Simulation summary

crystal & space group & case & method & remark & result & experimental value \\
\hline
triclinic C14H12N2O4 & P-1, No. 2 & biaxially strained by +1.6% in the (001) plane & DD-RSH-CAM & - & calculated energy gap 5.84 eV & - \\
V6Ru7 & R-3m & -0.75% uniaxial strain along [0001] & PBEsol & - & electronic density of states near the Fermi level (within about 0.4 eV) 1.094 states/eV per atom; total energy per atom referenced to zero strain 0.896 meV per atom; σ_uniaxial (tensile > 0) -2.309 GPa & - \\
tetragonal cadmium tin diphosphide & P-4m2, No. 115 & - & SevenNet-l3i5 (machine-learned potential) & - & ΔHf -0.10 eV atom⁻¹ & CdSnP2 (I-42d): formation enthalpy = -89.8 kJ/mol \\
D019 Fe3Ge & P63/mmc & +2.4% uniaxial strain along [0001] & LDA & - & electronic density of states near the Fermi level (within about 0.2 eV) 0.988 states/eV per atom; near-EF spin polarization -16.55 %; largest on-site spin moment 1.988 μB & unstrained Fe3Ge (hexagonal kagome, Mn3Sn type, P63/mmc): ordered moment = 2 μB (for Fe) \\
cubic cobalt monoxide & Fm-3m, No. 225 & - & PBEsol+SOC & not the ground state & electronic density of states near the Fermi level (within about 0.2 eV) 1.979 states/eV per atom; largest on-site spin moment 2.357 μB; largest orbital moment magnitude on any atom 0.176 μB & ordered moment = 3.8 μB (for Co, bulk) \\
hexagonal LiMg7 & P-6m2, No. 187 & - & MACE-MPA-0 (machine-learned potential) & - & ΔHf -0.01 eV atom⁻¹ & - \\
cubic tellurium & Pm-3m, No. 221 & at 1.5 GPa & vdW-DF3-opt2 & - & mean atomic volume 31.4 Å³/atom & Te (P3221) at ambient pressure: volume = 33.77 Å³/atom (diffraction) \\
orthorhombic oxygen & Cmme, No. 67 & - & HSE06+D3 & - & electron effective mass 0.80 m_0 & - \\
Co2PtNi & P4/mmm & -2.4% biaxial strain in the (001) plane & PBEsol & - & perpendicular strain ε⊥ along the (001) normal 2.532 % & - \\
trigonal CdCl6CsGa & P312, No. 149 & - & LDA & - & bulk modulus B0 29 GPa & - \\
Pb2NiF6 & P-3m1 & - & MN15 & - & net magnetic moment μ 0.22 μ_B/atom & - \\
orthorhombic AsHf2Sc & Cmcm, No. 63 & - & HSE06 & - & mean atomic volume 20.6 Å³/atom & - \\
cubic Cu2GaMn & Fm-3m, No. 225 & initial space group I4/mmm & rSCAN & doubtful: it includes the strain energy of another functional's geometry & energy relative to the Fm-3m phase 0.95 meV per atom & - \\
orthorhombic AsF4K & Pmn21, No. 31 & - & r2SCAN & doubtful & reciprocal of the direction-averaged inverse hole effective mass 5.876 m_0 & - \\
tetragonal Co4CrHf5 & P4/mmm, No. 123 & - & PET-OMat-S (machine-learned potential) & - & ΔHf -0.30 eV atom⁻¹ & - \\
beta-CuCNS & R3m & +1.6% uniaxial strain along [11-20] & GLLB-SC & - & reciprocal of the direction-averaged inverse hole effective mass 0.730 m_0 & - \\
trigonal GeHfO6Zr & P3m1, No. 156 & - & MACE-MPA-0 (machine-learned potential) & without LO-TO splitting & maximum zone-center phonon frequency (no LO-TO splitting) 584 cm^-1 & - \\
tetragonal N4TaZr4 & I4/m, No. 87 & - & PET-OMat-S (machine-learned potential) & - & mean atomic volume 13.1 Å³/atom & - \\
orthorhombic Ir2Ta3V & Fmm2, No. 42 & - & r2SCAN+rVV10 & - & ΔHf -0.36 eV atom⁻¹ & - \\
tetragonal HgLi2Se4Si & I-42m, No. 121 & - & PBEsol & - & bulk modulus B0 38 GPa & - \\
InB4NP4 & R3m & - & MS2 & doubtful: it includes the strain energy of another functional's geometry & ΔHf -0.16 eV atom⁻¹ & - \\
CClN & R3m & - & HSE06+D3 & - & calculated energy gap 7.43 eV & - \\
6H-Ba4O9Ta2 & P63/m, No. 176 & ε_[1-100] = +1.2%, uniaxial & HSE06 & - & unit-cell parameter a 6.140 Å; unit-cell edge length c 16.44 Å; density 6.580 g/cm^3; mean distance to the closest neighbouring atom 2.147 Å; shortest Ta–neighbor distance in the first coordination shell 1.891 Å; maximum first-shell bond length around tantalum 1.894 Å & unstrained Ba4O9Ta2 (P63/m): a = 6.189, c = 16.128 Å (diffraction) \\
trigonal CoCuNi & P3m1, No. 156 & - & RPA@PBEsol & doubtful: it includes the strain energy of another functional's geometry & ΔHf 0.03 eV atom⁻¹ & - \\
HfMo2CrN4 & P3m1 & - & PBEsol & - & unit-cell parameter a 2.865 Å; unit-cell edge length c 11.06 Å; density 10.10 g/cm^3; mean distance to the closest neighbouring atom 2.131 Å & - \\
cubic C4H12Br4FeAs & F-43m, No. 216 & at 1 GPa & mBEEF & - & net magnetic moment μ 0.23 μ_B/atom & - \\
rhombohedral ordered Ga0.625Al0.375As & R3m, No. 160 & - & r2SCAN & - & calculated energy gap 1.26 eV & - \\
monoclinic AlGa4In3N8 & Pm, No. 6 & - & mBJ & - & electron effective mass 0.20 m_0 & - \\
hexagonal Ru2Si & P-62m, No. 189 & - & r2SCAN & - & reflectivity at 589 nm 64.33 %; refractive index at 589 nm 2.677; refractive index at 193 nm 1.793 & - \\
Ta4NbV3Fe4 & P2/m & - & HSE06 & - & mean atomic volume 14.0 Å³/atom & - \\
B3N2As & R32 & -2.25% biaxial strain in the (0001) plane & r2SCAN+rVV10 & - & unit-cell parameter a 4.316 Å; unit-cell edge length c 28.60 Å; density 2.924 g/cm^3; mean distance to the closest neighbouring atom 1.530 Å; shortest N–neighbor distance in the first coordination shell 1.423 Å; maximum first-shell bond length around nitrogen 1.439 Å & - \\
open-framework elemental silicon (Si24) & - & - & MS0 & - & mean atomic volume 21.7 Å³/atom & Si (Fd-3m): volume = 20.02 Å³/atom (300 K, diffraction) \\